According to r2SCAN+D3(BJ), AgAsNa2O4 (space group #82) has a static k value of 26.1.

At the HSE06 level, IrO2 (space group P42/mnm) (+2% uniaxial strain along [100], other dimensions held) shows a DOS within ~0.2 eV of EF of 0.386 states/eV per atom, an E_strain of 4.721 meV/atom and a σ_uniaxial (tensile > 0) of 7.120 GPa.

According to HSE06, Al3RhRu2 (space group #65) has a frequency of the lowest Γ-point optical mode (negative values denote imaginary frequencies) of 137.4 cm⁻¹.

At the PET-MAD-S 1.6 (machine-learned potential) level, InLaN4Sc2 (space group #123) shows a bulk modulus of 164 GPa.

At the HLE17 level, Ag2SSe3SiZn (space group #8) (-1.6% biaxial strain in the (100) plane) shows a calculated lowest direct bandgap of 1.524 eV.

At the MS1 level, ClCsF2 (space group #166) shows an atomic volume of 31.1 A^3/atom.

At the r2SCAN level, HfZrGe2O8 (space group Cm) (at 10 GPa) shows a static k value of 11.2.

According to WC, Co3IrZr2 (space group #166) has a calculated bandgap of 0.00 eV.

At the LDA level, CsCl-type CoGa (+2% uniaxial strain along [001]) shows a calculated bandgap of 0.00 eV.

According to PBEsol, AgSSeY (space group #156) (+1% biaxial strain in the (0001) plane) (remark: without LO-TO splitting) has a highest optical phonon frequency at Γ of 319 cm⁻¹.

According to r2SCAN, Cu6GaZn (space group #187) has a formation enthalpy of -0.09 eV per atom.

At the SCAN+rVV10 level, S2Si (space group #72) (at 6 GPa) shows a calculated lowest direct bandgap of 3.304 eV.

At the r2SCAN+D3(BJ) level, As2GeSnTe4Ti4 (space group #121) shows a density ρ of 7.185 g/cm3, an avg. NN distance rNN of 2.785 Å, a unit-cell parameter a of 5.459 Å, a lattice parameter c of 16.18 Å, a Ge–neighbour distance averaged over the 8 closest atoms of 2.731 Å and a Sn–neighbour distance averaged over the 8 closest atoms of 2.784 Å.

According to HSE06, AgAuF6 (space group #148) has a calculated bandgap of 2.38 eV.

At the r2SCAN+SOC level, N6Ta3TiZr2 (space group #155) shows an atomic volume of 10.9 A^3/atom.

At the PET-OMAD-S (machine-learned potential) level, GaN2Sc (space group #31) shows an atomic volume of 12.7 A^3/atom.

At the vdW-DF-cx level, Ga2MgN4Sn (space group #121) shows a calculated lowest direct bandgap of 1.319 eV.

At the PBEsol level, D03-ordered AlFe3 (+1% biaxial strain in the (001) plane) shows a total magnetic moment per atom of 1.45 μB/atom. As measured, unstrained AlFe3 (Fm-3m) has a saturation moment per atom of 1.3 μB.

At the r2SCAN+D3(BJ) level, MoO5V (space group #85) shows a unit-cell parameter a of 6.534 Å, a density ρ of 4.192 g/cm3, an avg. NN distance rNN of 1.717 Å and a Mo–neighbour distance averaged over the 4 closest atoms of 1.764 Å. Experimentally, MoO5V (P4/n) has a = 6.608 Å.

At the vdW-DF-cx level, Au4Bi3Ca4Sb (space group #215) shows an atomic volume of 27.0 A^3/atom.

At the rev-vdW-DF2 level, HgPbS2 (space group #38) shows a DOS within ~0.2 eV of EF of 0.412 states/eV per atom and a mean Fermi velocity ⟨vF⟩ of 3.652 10⁵ m/s.

According to PBEsol, GeHfO3 (space group #160) has a formation enthalpy of -2.57 eV per atom.

At the r2SCAN level, MnRh4Ta3 (space group #139) shows a total magnetic moment per atom of 0.44 μB/atom.

At the PBEsol level, wurtzite AsGa (space group #186) (-1.5% biaxial strain in the (11-20) plane) (remark: without LO-TO splitting) shows a highest optical phonon frequency at Γ of 276 cm⁻¹. In experiments on AsGa (P63mc), the highest zone-centre phonon is 267 cm⁻¹ (nanostructure, Raman scattering at room temperature).